Relaxed structures from a DFT study of N on O's site in Y3Al5O12 (Ia-3d)

They can include metastable forms and reference structures, such as a clean host or a free molecule. Learned potentials proposed many of the starting structures, and made any amorphous part.

A periodic cell (Al20NO47Y12, charge +3, atomic moments summing to 1.5 μB), relaxed in r2SCAN with forces of up to 0.64 eV/Å left:
80
Lattice="6.0052 6.0052 -6.0052 6.0052 6.0052 6.0052 6.0052 -6.0052 -6.0052" pbc="T T T"
Al 11.993 -0.006 -11.95
O 11.653 0.664 -10.218
Al 10.516 0.07 -9.038
O 13.249 2.408 -8.615
O 9.395 1.248 -8.348
Al 12.029 3.002 -7.491
O 8.291 3.517 -7.264
O 7.84 -0.344 -6.617
O 6.704 -4.248 -6.404
O 12.52 4.314 -6.406
O 11.489 1.779 -6.285
Al 9.035 -1.488 -6.011
Al 6.037 -0.028 -6.03
Y 9.012 1.512 -5.979
Y 15.069 4.516 -6.031
Al 8.918 4.529 -5.931
O 6.609 1.77 -5.622
O 10.293 -0.343 -5.397
O 13.887 6.403 -5.391
O 7.765 5.639 -5.247
O 8.419 -2.567 -4.754
O 14.408 2.719 -4.813
O 9.627 3.41 -4.824
Y 6.035 -3.002 -4.508
Al 5.973 2.972 -4.486
Y 11.966 3.187 -4.51
O 11.59 5.483 -4.305
O 6.412 -0.603 -4.225
O 8.686 1.207 -3.615
O 15.383 4.897 -3.636
O 9.378 7.241 -3.582
O 4.683 2.373 -3.363
O 7.201 3.544 -3.357
O 13.238 8.397 -3.376
Y 4.57 0.016 -3.189
Al 15.021 3.23 -3.081
Al 9.006 -2.973 -2.971
Al 7.541 0.008 -2.998
Y 10.562 -0.02 -2.955
Al 9.009 2.984 -2.986
Y 7.507 6 -2.981
Al 10.498 6.009 -2.998
Y 13.514 6.075 -2.987
O 10.835 2.395 -2.665
O 13.237 3.667 -2.663
O 4.809 -2.434 -2.62
O 8.678 -1.183 -2.356
O 9.376 4.779 -2.418
O 6.34 0.595 -1.797
O 5.599 5.368 -1.846
O 11.649 6.575 -1.795
Y 5.992 2.976 -1.516
Al 12.057 2.985 -1.509
Y 11.903 8.913 -1.474
O 3.44 -0.212 -1.167
O 8.404 2.623 -1.217
O 3.518 3.297 -1.243
O 9.605 8.629 -1.212
O 10.277 0.377 -0.633
O 7.76 6.364 -0.566
O 11.444 4.202 -0.375
Al 5.975 5.955 -0.176
Al 6.225 0.104 0.013
Al 9.082 1.511 -0.039
Y 9.017 4.496 -0.01
Al 8.976 7.52 0.011
Y 3.002 1.557 0.205
O 5.404 1.76 0.352
O 6.575 4.242 0.361
O 11.364 10.204 0.425
O 10.22 6.379 0.575
O 9.687 2.599 1.181
Al 6.012 3.01 1.506
N 6.875 6.846 2.163
O 8.738 4.669 2.361
O 4.789 3.605 2.631
Al 9.095 2.913 2.911
O 7.827 6.961 2.985
Al 7.981 5.195 3.834
O 6.327 5.263 4.319

A periodic cell (Al20NO47Y12, charge +3, atomic moments summing to 1.5 μB), relaxed in r2SCAN with forces of up to 0.61 eV/Å left:
80
Lattice="6.0052 6.0052 -6.0052 6.0052 6.0052 6.0052 6.0052 -6.0052 -6.0052" pbc="T T T"
Al 11.993 -0.008 -11.944
O 11.657 0.665 -10.211
Al 10.522 0.076 -9.023
Al 15.011 3.033 -8.974
O 13.251 2.41 -8.613
O 9.396 1.253 -8.344
Al 12.033 3.006 -7.491
O 8.291 3.518 -7.272
O 7.843 -0.341 -6.621
O 6.708 -4.251 -6.405
O 12.529 4.315 -6.402
O 11.487 1.787 -6.292
Al 9.04 -1.482 -6.011
Al 6.044 -0.028 -6.031
Y 9.021 1.508 -5.979
Y 15.072 4.52 -6.026
Al 8.91 4.534 -5.941
O 6.616 1.771 -5.62
O 10.295 -0.343 -5.39
O 13.892 6.408 -5.385
O 7.766 5.639 -5.24
O 8.424 -2.563 -4.755
O 14.425 2.715 -4.802
O 9.627 3.416 -4.832
Y 6.042 -3 -4.505
Al 5.978 2.968 -4.481
Y 11.97 3.19 -4.51
O 11.593 5.484 -4.305
O 6.418 -0.602 -4.225
N 12.783 0.775 -3.959
O 8.687 1.21 -3.612
O 15.392 4.905 -3.632
O 9.383 7.243 -3.577
O 4.688 2.371 -3.355
O 7.202 3.546 -3.352
O 13.239 8.396 -3.37
Y 4.574 0.007 -3.19
Al 3.091 -3.088 -3.089
Al 15.033 3.244 -3.08
Al 7.541 0.01 -2.995
Al 9.01 2.986 -2.985
Y 7.515 6.003 -2.973
Al 10.502 6.008 -2.997
Y 13.516 6.073 -2.986
Y 10.554 -0.024 -2.945
O 10.839 2.394 -2.667
O 13.245 3.662 -2.662
O 4.811 -2.423 -2.616
O 8.675 -1.182 -2.353
O 9.382 4.777 -2.416
O 6.339 0.594 -1.793
O 5.608 5.378 -1.832
O 11.653 6.577 -1.794
Y 5.995 2.984 -1.508
Al 12.063 2.982 -1.511
Y 11.898 8.911 -1.467
O 3.402 -0.192 -1.192
O 8.408 2.623 -1.216
O 3.522 3.3 -1.242
O 9.604 8.633 -1.207
O 10.277 0.38 -0.622
O 7.775 6.364 -0.567
O 11.45 4.199 -0.375
Al 5.991 5.963 -0.149
Al 6.234 0.106 0.018
Al 9.085 1.517 -0.032
Y 9.026 4.492 -0.011
Al 8.988 7.519 0.017
Y 3.003 1.56 0.211
O 5.406 1.758 0.355
O 6.582 4.236 0.366
O 11.363 10.202 0.436
O 10.23 6.377 0.576
O 9.695 2.601 1.189
Al 6.014 3.008 1.51
O 8.741 4.672 2.355
O 4.789 3.603 2.632
O 7.691 6.917 2.9
Al 7.961 5.195 3.816
O 6.317 5.25 4.329

A periodic cell (Al20NO47Y12, charge +3), relaxed in r2SCAN with forces of up to 0.42 eV/Å left:
80
Lattice="6.0052 6.0052 -6.0052 6.0052 6.0052 6.0052 6.0052 -6.0052 -6.0052" pbc="T T T"
Al 11.99 -0.015 -11.954
O 11.655 0.664 -10.227
Al 10.514 0.071 -9.046
Al 15.006 3.022 -8.972
O 13.244 2.39 -8.614
O 9.399 1.252 -8.355
Al 12.027 2.997 -7.495
O 8.303 3.515 -7.285
O 7.84 -0.348 -6.62
O 6.721 -4.253 -6.421
O 12.528 4.314 -6.418
O 11.477 1.771 -6.297
Al 9.03 -1.497 -6.017
Al 6.044 -0.031 -6.036
Y 9.018 1.5 -5.983
Y 15.076 4.52 -6.033
Al 8.916 4.525 -5.949
O 6.618 1.767 -5.624
O 10.289 -0.357 -5.408
O 13.894 6.407 -5.39
O 7.765 5.63 -5.249
O 8.418 -2.574 -4.755
O 14.438 2.72 -4.81
O 9.619 3.407 -4.828
Y 6.038 -3.009 -4.51
Al 5.972 2.963 -4.487
Y 11.981 3.184 -4.524
O 11.596 5.497 -4.311
O 6.425 -0.607 -4.228
N 12.719 1.061 -3.683
O 8.695 1.201 -3.615
O 15.39 4.89 -3.637
O 9.377 7.233 -3.577
O 4.692 2.357 -3.358
O 7.2 3.539 -3.358
O 13.242 8.405 -3.379
Y 4.593 -0.001 -3.187
Al 15.019 3.217 -3.08
Y 10.571 -0.053 -2.965
Al 7.551 0.002 -2.996
Al 8.999 2.976 -2.999
Y 7.512 5.991 -2.992
Al 10.506 6.003 -3.001
Y 13.522 6.069 -2.99
O 10.876 2.356 -2.668
O 13.244 3.694 -2.662
O 4.81 -2.423 -2.625
O 8.67 -1.202 -2.356
O 9.384 4.769 -2.421
O 5.607 5.364 -1.866
O 6.351 0.598 -1.797
O 11.655 6.572 -1.798
Y 5.99 2.973 -1.515
Al 12.077 2.995 -1.514
Y 11.907 8.908 -1.474
O 3.432 -0.203 -1.179
O 8.42 2.623 -1.226
O 3.523 3.287 -1.241
O 9.605 8.619 -1.211
O 10.279 0.378 -0.627
O 7.747 6.366 -0.507
O 11.448 4.194 -0.375
Al 5.955 5.942 -0.198
Al 6.234 0.104 0.013
Al 9.089 1.515 -0.038
Y 9.019 4.494 -0.011
Al 8.989 7.517 0.021
Y 3.012 1.552 0.211
O 5.407 1.758 0.348
O 6.567 4.237 0.357
O 11.361 10.197 0.431
O 10.235 6.374 0.572
O 9.679 2.613 1.188
Al 6.013 3.006 1.503
O 8.728 4.715 2.352
O 4.786 3.591 2.627
Al 9.084 2.931 2.922
O 7.746 7.008 3.032
Al 7.959 5.236 3.817
O 6.316 5.239 4.332

A periodic cell (Al40NO95Y24, charge +3, atomic moments summing to 1.5 μB), relaxed in r2SCAN with forces of up to 0.17 eV/Å left:
160
Lattice="0 0 -12.0104 0 12.0104 0 12.0104 0 0" pbc="T T T"
Al 6.216 0.069 -11.967
Al 8.98 7.493 -12.008
Y 9.054 10.491 -11.979
Al 11.979 12.006 -11.954
Al 2.924 10.526 -11.925
Y 2.989 1.555 -11.808
O 5.382 1.739 -11.658
O 6.582 4.192 -11.663
O 0.618 7.786 -11.647
O 11.374 10.205 -11.599
O 4.196 5.63 -11.457
O 7.877 0.387 -11.379
O 10.215 6.372 -11.422
O 1.761 11.649 -11.264
O 9.631 2.655 -10.79
O 2.383 3.425 -10.78
O 8.38 8.644 -10.805
O 3.629 9.396 -10.835
Al 6.001 2.989 -10.51
Y 11.987 3.023 -10.497
Al 0.001 8.985 -10.496
Y 6.015 8.996 -10.511
O 5.582 11.466 -10.301
O 11.619 0.639 -10.228
O 0.357 5.401 -10.234
O 6.363 6.603 -10.239
O 3.372 1.242 -9.594
O 8.632 4.792 -9.616
O 2.645 7.232 -9.641
O 9.364 10.795 -9.624
O 7.22 2.387 -9.387
O 4.784 3.606 -9.392
O 10.785 8.397 -9.372
O 1.225 9.602 -9.384
Y 1.492 0.008 -8.993
Al 4.507 0.016 -9.004
Y 7.52 0.006 -8.976
Al 10.481 0.012 -9.046
Al 2.994 3.04 -8.983
Al 9.004 3.011 -9.002
Al 1.496 6.023 -9.034
Y 4.509 6.01 -9.022
Al 7.501 6.011 -9.014
Y 10.497 6.011 -9.011
Al 3 9.012 -9.004
Al 9.001 9.014 -9
O 4.785 8.429 -8.653
O 1.215 2.395 -8.632
O 10.79 3.594 -8.615
O 7.209 9.648 -8.648
O 9.379 1.218 -8.384
O 2.625 4.812 -8.408
O 8.624 7.237 -8.409
O 3.368 10.815 -8.414
O 11.621 11.394 -7.855
O 5.654 0.596 -7.802
O 6.374 5.398 -7.799
O 0.37 6.639 -7.815
Al 0.006 2.998 -7.494
Y 6.011 3.026 -7.509
Al 6.001 9.026 -7.512
Y 12.007 8.985 -7.52
O 3.605 2.644 -7.233
O 8.394 3.371 -7.214
O 2.389 8.66 -7.23
O 9.624 9.405 -7.214
O 1.761 0.384 -6.574
O 10.215 5.66 -6.616
O 4.226 6.382 -6.649
O 7.836 11.662 -6.585
O 0.587 4.258 -6.402
O 6.616 7.807 -6.389
O 5.409 10.245 -6.37
O 11.479 1.777 -6.287
Al 11.98 11.97 -6.187
Y 2.995 4.547 -6.07
Al 3.006 7.502 -6.053
Al 6.032 0.006 -6.034
Al 2.986 1.538 -6.011
Y 9.001 1.531 -5.981
Al 8.991 4.529 -6.018
Al 6.006 6.018 -6.017
Al 12.006 6.051 -6.039
Y 8.999 7.524 -6.013
Y 3.005 10.506 -6.015
Al 9.059 10.534 -5.979
O 6.589 1.79 -5.627
O 5.377 4.232 -5.632
O 11.413 7.824 -5.64
O 0.588 10.285 -5.624
O 4.21 0.39 -5.428
O 7.78 5.647 -5.398
O 1.778 6.399 -5.424
O 10.312 11.682 -5.356
O 2.416 2.723 -4.815
O 9.6 3.401 -4.787
O 3.653 8.592 -4.841
O 8.421 9.408 -4.778
Al 5.963 3.008 -4.511
Y 11.942 3.2 -4.515
Al -0.001 9.04 -4.504
Y 6.047 9.003 -4.521
O 11.628 5.447 -4.233
O 5.653 6.647 -4.219
O 6.404 11.421 -4.22
N 0.906 0.876 -3.803
O 8.658 1.204 -3.591
O 3.375 4.905 -3.633
O 9.364 7.229 -3.607
O 2.724 10.683 -3.647
O 4.689 2.392 -3.376
O 7.18 3.57 -3.361
O 1.218 8.421 -3.37
O 10.786 9.626 -3.37
Y 4.562 0.025 -3.194
Al 3.004 3.234 -3.097
Al 3.083 8.925 -3.116
Al 7.524 0.001 -2.976
O 1.88 0.969 -2.988
Al 8.997 2.992 -2.998
Y 7.504 6.001 -3.011
Al 10.482 6.009 -3.006
Y 1.478 6.081 -3.028
Al 4.524 6.073 -3.004
Al 9 9.012 -3.005
Y 10.539 11.993 -2.941
O 10.826 2.374 -2.658
O 1.22 3.648 -2.666
O 7.234 8.425 -2.624
O 4.803 9.602 -2.645
O 9.368 4.773 -2.411
O 3.374 7.263 -2.371
O 8.668 10.819 -2.359
Al 1.977 11.209 -2.167
O 6.317 0.571 -1.776
O 5.61 5.384 -1.8
O 11.62 6.602 -1.793
O 0.317 11.292 -1.697
Al 0.036 2.984 -1.513
Y 5.982 3.01 -1.506
Y 11.891 8.917 -1.479
Al 6.009 9.02 -1.505
O 3.49 3.274 -1.259
O 2.285 9.538 -1.261
O 8.398 2.616 -1.217
O 9.597 8.631 -1.209
O 3.444 11.788 -1.162
O 10.253 0.383 -0.606
O 1.779 5.651 -0.644
O 7.775 6.36 -0.615
O 0.673 1.76 -0.392
O 11.419 4.193 -0.385
O 5.402 7.799 -0.379
O 6.531 10.283 -0.374
Al 9.063 1.528 0
Al 2.97 4.505 -0.044
Y 8.999 4.507 -0.004
Al 5.995 6 -0.013
Al 12.003 5.987 -0.005
Y 3.007 7.494 -0.007

A periodic cell (Al20NO47Y12, charge +3, net moment 2 μB), relaxed in HSE06 with forces of up to 0.44 eV/Å left:
80
Lattice="6.0052 6.0052 -6.0052 6.0052 6.0052 6.0052 6.0052 -6.0052 -6.0052" pbc="T T T"
Al 11.993 -0.007 -11.953
O 11.653 0.662 -10.219
Al 10.514 0.073 -9.038
Al 15.012 3.033 -8.976
O 13.251 2.406 -8.619
O 9.391 1.249 -8.349
Al 12.033 2.996 -7.492
O 8.29 3.52 -7.26
O 7.845 -0.34 -6.613
O 6.698 -4.239 -6.398
O 12.522 4.31 -6.406
O 11.496 1.777 -6.281
Al 9.038 -1.488 -6.013
Al 6.038 -0.027 -6.031
Y 9.019 1.505 -5.973
Y 15.072 4.519 -6.031
Al 8.909 4.527 -5.924
O 6.612 1.772 -5.626
O 10.297 -0.343 -5.399
O 13.891 6.4 -5.394
O 7.765 5.644 -5.243
O 8.424 -2.568 -4.758
O 14.414 2.729 -4.818
O 9.627 3.407 -4.827
Y 6.036 -3.003 -4.505
Al 5.968 2.969 -4.488
Y 11.963 3.196 -4.513
O 11.598 5.483 -4.3
O 6.406 -0.603 -4.222
O 8.688 1.203 -3.611
O 15.381 4.901 -3.635
O 9.378 7.239 -3.587
O 4.681 2.368 -3.36
O 7.191 3.541 -3.355
O 13.236 8.394 -3.374
Y 4.567 0.004 -3.189
Al 15.019 3.236 -3.082
Al 7.536 0.008 -2.997
Al 9.003 2.987 -2.984
Y 7.509 6.001 -2.985
Al 10.501 6.01 -2.998
Y 13.514 6.077 -2.981
Y 10.558 -0.016 -2.948
O 10.833 2.398 -2.669
O 13.232 3.675 -2.668
O 4.817 -2.442 -2.623
O 8.682 -1.177 -2.358
O 9.372 4.785 -2.418
O 5.605 5.367 -1.856
O 6.332 0.593 -1.797
O 11.651 6.583 -1.797
Y 5.987 2.97 -1.516
Al 12.056 2.99 -1.511
Y 11.906 8.921 -1.474
O 3.427 -0.22 -1.163
O 8.402 2.629 -1.214
O 3.517 3.293 -1.241
O 9.606 8.631 -1.207
O 10.274 0.376 -0.636
O 7.767 6.358 -0.57
O 11.442 4.201 -0.371
Al 5.978 5.949 -0.189
Al 6.23 0.101 0.014
Al 9.081 1.513 -0.042
Y 9.013 4.494 -0.007
Al 8.975 7.519 0.014
Y 2.992 1.559 0.201
O 5.402 1.757 0.352
O 6.57 4.232 0.353
O 11.358 10.201 0.424
O 10.215 6.373 0.578
O 9.69 2.6 1.176
Al 6.011 3.008 1.507
N 6.888 6.858 2.185
O 8.74 4.664 2.364
O 4.792 3.609 2.633
Al 9.098 2.914 2.905
O 7.845 6.966 2.99
Al 7.977 5.198 3.829
O 6.325 5.264 4.313

A periodic cell (Al20NO47Y12, charge +3, net moment 2 μB), relaxed in DD-RSH-CAM with forces of up to 0.20 eV/Å left:
80
Lattice="6.0052 6.0052 -6.0052 6.0052 6.0052 6.0052 6.0052 -6.0052 -6.0052" pbc="T T T"
Al 11.992 -0.005 -11.951
O 11.648 0.654 -10.222
Al 10.512 0.075 -9.045
O 13.252 2.424 -8.62
O 9.384 1.246 -8.368
Al 12.034 2.999 -7.492
O 8.279 3.519 -7.254
O 7.843 -0.337 -6.6
O 6.683 -4.23 -6.395
O 12.505 4.31 -6.403
O 11.508 1.781 -6.282
Al 9.034 -1.487 -6.016
Al 6.035 -0.029 -6.03
Y 9.015 1.503 -5.972
Y 15.081 4.514 -6.032
Al 8.887 4.522 -5.926
O 6.59 1.772 -5.628
O 10.29 -0.337 -5.424
O 13.9 6.395 -5.415
O 7.759 5.647 -5.249
O 8.44 -2.57 -4.763
O 14.435 2.727 -4.816
O 9.612 3.406 -4.836
Y 6.038 -3.002 -4.505
Al 5.968 2.968 -4.489
Y 11.958 3.203 -4.514
O 11.611 5.496 -4.291
O 6.401 -0.588 -4.215
O 8.692 1.201 -3.598
O 15.38 4.901 -3.621
O 9.379 7.237 -3.583
O 4.691 2.382 -3.353
O 7.19 3.524 -3.354
O 13.228 8.397 -3.377
Y 4.564 0.007 -3.188
Al 15.023 3.239 -3.081
Al 9.006 -2.971 -2.973
Al 7.537 0.007 -2.997
Al 9.002 2.988 -2.982
Y 7.508 6.007 -2.994
Al 10.5 6.011 -3.001
Y 13.514 6.075 -2.979
Y 10.557 -0.016 -2.934
O 10.835 2.417 -2.672
O 13.232 3.658 -2.674
O 4.818 -2.464 -2.626
O 8.686 -1.173 -2.369
O 9.367 4.791 -2.436
O 5.61 5.39 -1.868
O 6.337 0.585 -1.799
O 11.651 6.57 -1.8
Y 5.991 2.969 -1.516
Al 12.058 2.994 -1.514
Y 11.902 8.917 -1.475
O 3.407 -0.23 -1.155
O 8.423 2.634 -1.214
O 3.509 3.298 -1.238
O 9.593 8.63 -1.207
O 10.275 0.375 -0.626
O 7.765 6.354 -0.554
O 11.458 4.201 -0.37
Al 5.969 5.95 -0.207
Al 6.244 0.104 0.013
Al 9.085 1.513 -0.045
Y 9.011 4.494 -0.002
Al 8.974 7.517 0.014
Y 2.989 1.56 0.199
O 5.418 1.757 0.347
O 6.551 4.232 0.349
O 11.366 10.197 0.424
O 10.207 6.369 0.572
O 9.678 2.601 1.169
Al 6.01 3.007 1.505
N 6.917 6.863 2.223
O 8.747 4.651 2.385
O 4.795 3.596 2.635
Al 9.1 2.909 2.896
O 7.871 6.948 3.009
Al 7.978 5.19 3.837
O 6.329 5.271 4.321
